Computed values

rigid-ion Morse (force field) run on CaCoO₂ (#123), [100] axis strained uniaxially by -0.8% finished: volume = 12.2 A^3/atom
PET-OMat-S (machine-learned potential) run on AlBa₂O₆Ta (#123) finished: volume = 13.2 A^3/atom
PBE run on Cd₂OTe (#156) finished: volume = 25.4 A^3/atom
PBEsol run on MgO₈Ti₄ (#166), biaxial ε_∥ = +0.5%, (0001) plane finished: volume = 11.2 A^3/atom
PBE run on Ag₃Ca₂Ga₃ (#6), biaxial ε_∥ = +3%, (010) plane finished: volume = 22.3 A^3/atom
SevenNet-l3i5 (machine-learned potential) run on O₆Se₂Si (#14) finished: volume = 13.8 A^3/atom
SevenNet-0 (machine-learned potential) run on B-Nb2O5 (C2/c) finished: volume = 12.7 A^3/atom [experimental value: volume 11.91 Å³/atom (diffraction)]
CHGNet 0.3.0 (machine-learned potential) run on CaCu5-type Co₅La finished: volume = 14.5 A^3/atom [experimental value: volume 14.96 Å³/atom (diffraction)]
PBEsol run on AgAuTe (Fddd) finished: volume = 25.4 A^3/atom
PBEsol run on SrCaHf2O6 (Amm2) finished: volume = 12.7 A^3/atom
PBEsol run on GeSi₃ (#5), biaxial ε_∥ = -1.5%, (001) plane finished: volume = 21.5 A^3/atom
optB88-vdW run on LiInSe2 (P-4m2) finished: volume = 26.7 A^3/atom
PBEsol run on cubic Br₃CsPb finished: volume = 40.4 A^3/atom [experimental value: volume 40.45 Å³/atom (diffraction)]
PBEsol run on B₁₂Th (#225) finished: volume = 8.3 A^3/atom
SevenNet-l3i5 (machine-learned potential) run on CuGdLaO₄ (#63) finished: volume = 13.9 A^3/atom
LDA run on Ga4As3P (Cm), -3% biaxial strain in the (001) plane finished: volume = 20.7 A^3/atom
r2SCAN+D3(BJ) run on GeGa2Te4 (R-3m), at 1.5 GPa finished: volume = 26.0 A^3/atom
PBEsol run on In₂STe (#69), biaxial ε_∥ = +1.6%, (001) plane finished: volume = 28.3 A^3/atom
PET-OMat-S (machine-learned potential) run on CMo (#156) finished: volume = 11.9 A^3/atom
PET-OMat-S (machine-learned potential) run on Na2CO3 (C2/m), +3% uniaxial strain along [001] finished: volume = 12.2 A^3/atom [experimental value: unstrained Na2CO3 (C2/m): volume 11.52 Å³/atom (diffraction)]
PBE run on Hf₂N₅Ti₃ (#166) finished: volume = 10.5 A^3/atom
PBE run on BrH₅Sn₂Tl₂ (#123), external pressure of 1 GPa finished: volume = 20.4 A^3/atom
PET-OMAD-S (machine-learned potential) run on As₂GaIn₃P₂ (#8), biaxial ε_∥ = +1.5%, (001) plane finished: volume = 25.8 A^3/atom
r²SCAN run on MgAgAs-type AuLuSn finished: volume = 24.0 A^3/atom [experimental value: volume 23.58 Å³/atom (diffraction)]